r2SCAN predicts that FeMn3S6 in P1 has a bulk modulus of 66 GPa.
PBEsol predicts that Co9DyLu2 in R-3m has a bulk modulus of 161 GPa.
PBEsol gives Ge3Ni5 in C2/c a bulk modulus of 183 GPa.
r2SCAN+rVV10 predicts that ClO2SbZn in P2_1/m has a bulk modulus of 52 GPa.
r2SCAN+rVV10 predicts that RaSe3Ta in P6_3/mmc has a bulk modulus of 51 GPa.
r2SCAN gives Ca2Pd6As2P3 in I4/mmm a bulk modulus of 120 GPa.
r2SCAN predicts that Sn5Yb3 in Cmcm has a bulk modulus of 48 GPa.
r2SCAN gives Ni4P2Ti in P4_2/mnm a bulk modulus of 208 GPa.
r2SCAN predicts that FeMo4Ta5 in P4/mmm has a bulk modulus of 232 GPa.
r2SCAN+rVV10 predicts that CaGa2O4 in P21 has a bulk modulus of 65 GPa.
r2SCAN+rVV10 gives Ag3Bi7S12 in C2/m a bulk modulus of 51 GPa.
r2SCAN predicts that Cd11Sr3 in Immm has a bulk modulus of 44 GPa.
r2SCAN+rVV10 gives Zn3SeS2 in Fdd2 a bulk modulus of 76 GPa.
r2SCAN predicts that GaNbTi in P6_3/mmc has a bulk modulus of 154 GPa.
r2SCAN gives Ag2CaTe2 in P-3m1 a bulk modulus of 46 GPa.
r2SCAN predicts that antiperovskite CCo3Sn in Pm-3m has a bulk modulus of 220 GPa.
r2SCAN predicts that Ni3Pa in P6_3/mmc has a bulk modulus of 179 GPa.
r2SCAN gives C3Nb2Sc in Pnma a bulk modulus of 266 GPa.
r2SCAN gives GeMgO3 ilmenite a bulk modulus of 188 GPa. As measured, it has a bulk modulus of 180 GPa (single crystal, high-pressure single-crystal X-ray diffraction).
r2SCAN+rVV10 predicts that Bi4SnTe7 in P-3m1 has a bulk modulus of 32 GPa.
r2SCAN gives Cu2FeGeSe4 in Pmn21 a bulk modulus of 67 GPa.
r2SCAN gives Ge7Os3 in Im-3m a bulk modulus of 162 GPa.
r2SCAN gives Ca3Li2N6 in P6_3/mcm a bulk modulus of 75 GPa.
r2SCAN predicts that RbCr3S5 in C2/m has a bulk modulus of 59 GPa.